Calculated properties

[WC] ordered MgSn1.5Ge1.5O4 (Pm): mean atomic volume = 14.5 Å^3/atom
[DFT-PBEsol] Ti6BSi2 (P-62m): lattice constant a = 6.728 Å, c-axis length = 3.279 Å, D_calc = 4.576 g/cm^3, ⟨dNN⟩ = 2.479 Å, average distance from Ti to its 2 nearest neighbors = 2.463 Å; vs expt.: a = 6.803, c = 3.337 Å (polycrystal, 295 K, X-ray diffraction)
[HSE03] TiO2 (P6222): theoretical bandgap = 4.60 eV; vs expt.: TiO2 (phase not stated): band gap 3.2 eV
[DFT-PBE] α-quartz GeO2 (0001) (P3121), slab thickness = 13.4 Å: ⟨dNN⟩ = 1.773 Å, film thickness (nucleus to nucleus) = 10.91 Å, shortest interatomic contact = 1.764 Å
[HSE06@PBE] PbFCl-type CaHBr, isolated sheet, 2 layers thick: theoretical bandgap = 5.53 eV
[DFT (r2SCAN)] W2Pt4NiSi5 (Pm): average distance from W to its 7 nearest neighbors = 2.549 Å
[DFT-PBE] ordered ZrGa0.25Al0.75 (Pmmm): D(E) averaged from about 0.4 eV below to about 0.4 eV above EF = 0.714 states/eV per atom
[optB88-vdW] HfSSe (P21/m), isolated sheet, 1 ML: IP = 6.14 eV
[DFT-PBE] ordered Mg0.5Zn0.5O (P3m1), aluminum-for-zinc substitution (AlZn) (site 2 of 3), 1-in-9 replacement: lattice constant a = 3.297 Å, c-axis length = 15.64 Å, ⟨d⟩ from the doped site to its 4 NNs = 1.819 Å, ΔV_atom/V_atom = -0.120 %
[rSCAN] hcp Cu (0001), slab thickness = 6.4 Å (remark: doubtful: it includes the strain energy of another functional's geometry): surface energy γ = 1.47 J/m^2; vs expt.: Cu (Fm-3m): mean surface energy 1.78 J/m²
[DFT (LDA)] LaAgAl3 (100) (I4mm), slab thickness = 6.6 Å (remark: doubtful: it includes the strain energy of another functional's geometry): surface energy γ = 1.36 J/m^2
[revPBE] inverse spinel Cd2SnO4 (Imma), neutral native cadmium interstitial (Cd_i), 28 atoms per supercell, pure elements as reference (remark: doubtful: it includes the strain energy of another functional's geometry): formation enthalpy = 2.58 eV
[hybrid DFT (HSE06)] LiInO2 (P4/nmm), manganese-for-lithium substitution (MnLi), with 25% manganese and +1.5% equibiaxial strain parallel to (001) in the ordered crystal's frame (remark: doubtful: the moment doesn't fit the electron count, so bands are partly filled on this k-mesh): theoretical largest Eg near the Fermi energy = 0.270 eV, theoretical HOMO-LUMO energy gap ΔEHL = 0.000 eV, net magnetic moment of the simulation cell (spin only) = 4.889 Bohr magnetons, maximum local spin moment = 4.395 Bohr magnetons; vs expt.: LiInO2 (I41/amd): optical gap 4.0 eV (from a Tauc plot, at an unstated temperature, by diffuse reflectance, on a powder)
[DFT-PBE] ScYN2, (11-20) thin film, ca. 8 Å thick: IP = 2.70 eV
[DFT-PBE] NaMnH4 (010) (Cmmm), slab thickness = 6.8 Å: net magnetic moment μ = 0.47 μB/atom
[PBE+D3(BJ)] Ce2TeI2 (R-3m), sheet, 2 layers: D(E) averaged from about 0.2 eV below to about 0.2 eV above EF = 2.585 states/eV per atom, spin polarization around the Fermi energy = 81.73 %, maximum local spin moment = 1.050 Bohr magnetons
[DFT-PBE] MnP-type WP, neutral phosphorus monovacancy (VP), cell size N_atoms = 32: average displacement of first-nearest-neighbor atoms away from the defect site = -0.035 Å, largest atomic shift in the host crystal = 0.098 Å
[DFT-PBEsol] TiMoN2 (P-3m1), O substituting for N, 1 in 18: lattice constant a = 2.828 Å, c-axis length = 5.538 Å, ⟨d⟩ from the doped site to its 6 NNs = 2.179 Å, ΔV_atom/V_atom = 0.016 %
[hybrid DFT (HSE06)] ScAgS2 (11-20) (R3m), slab thickness = 7.4 Å: conduction band minimum below the vacuum level = 3.49 eV
[WC] WMoC (P3m1): theoretical bandgap = 0.00 eV
[r2SCAN+SOC] W2MoGe2Si4 (100) (Fmm2), slab thickness = 4.6 Å: D(E) averaged from about 0.2 eV below to about 0.2 eV above EF = 0.532 states/eV per atom
[GLLB-SC] ordered GaTe0.25Se0.25S0.5, isolated sheet: average electron effective mass = 0.33 m0
[DFT (r2SCAN)] ordered Zr0.5Ti0.5Si2 (010) (Pmmn), slab thickness = 7.2 Å: D(E) averaged from about 0.2 eV below to about 0.2 eV above EF = 0.323 states/eV per atom
[PBE+D4] BiTeI (P3m1): ΔEf = -0.51 eV atom⁻¹; vs expt.: formation enthalpy -82.58 kJ/mol (298 K, EMF data of Aliev and Babanly 2008)